Calculated properties

In experiments on MnRh (Pm-3m), the volume is 14.20 Å³/atom (diffraction). According to HSE06, B2 MnRh has an atomic volume of 14.7 Å^3/atom.
At the HISS+SOC level, Cu3Ni3Sn2 (Fmmm) (remark: doubtful: it relaxed to a cell whose proportions differ from the given one's by over 8%) shows an electronic density of states near the Fermi level (within about 0.2 eV) of 0.322 states/eV per atom.